Calculated properties

| compound | space group | system | experimental value | functional | result |
|---|---|---|---|---|---|
| MnNiGa$_2$ | P4/mmm, tetragonal | - | - | WC | density of states within about 0.2 eV of the Fermi level 0.430 states/eV per atom; mean Fermi velocity 4.178 10⁵ m/s; spin polarisation near the Fermi level -26.38 %; largest spin moment on one atom 2.201 μB; magnetocrystalline anisotropy (positive for an easy axis) 0.113 meV/atom; magnetocrystalline anisotropy per volume (positive for an easy axis) 1.452 MJ/m³ |
| wurtzite zinc telluride | P6$_3$mc, hexagonal | - | ZnTe (P63mc): band gap 2.3 eV (nanostructure, micro-photoluminescence of single nanowires at room temperature) | LDA | calculated band gap 0.97 eV |
| monoclinic NaTaI6 | C2/m | -2% biaxial strain in the (010) plane | - | rev-vdW-DF2 | energy relative to the unstrained cell 3.408 meV/atom; mean in-plane stress, positive in tension -0.719 GPa |
| chalcopyrite magnesium silicon nitride | I-42d, tetragonal | -2.4% biaxial strain in the (001) plane | unstrained MgSiN2 (Pna21): band gap 5.6 eV (X-ray emission and absorption) | HSE06@PBE | calculated band gap 4.74 eV |